Calculated properties

AuHf (space group P4/nmm, #129) / B3LYP / volume per atom 20.2 A^3/atom
CdCl2-type MnCl2 / RPBE / volume per atom 29.8 A^3/atom
chalcopyrite GaAgSe2 / BLYP / volume per atom 27.5 A^3/atom [experiment: volume 24.26 Å³/atom (diffraction)]
FeKO2 (space group Pbca, #61) / r²SCAN+U / volume per atom 15.6 A^3/atom [experiment: volume 15.55 Å³/atom (diffraction)]
Cu2CoSnS4 (space group I-42m) / BEEF-vdW / volume per atom 20.2 A^3/atom [experiment: volume 19.63 Å³/atom (diffraction)]
C15 Ru2La (space group Fd-3m, #227) / optB88-vdW / volume per atom 19.1 A^3/atom [experiment: volume 19.49 Å³/atom (diffraction)]
Mo2C (space group Pbcn, #60) / revPBE+D3 / volume per atom 12.1 A^3/atom
chalcopyrite ZnSiAs2 / PBE+D3 / volume per atom 21.3 A^3/atom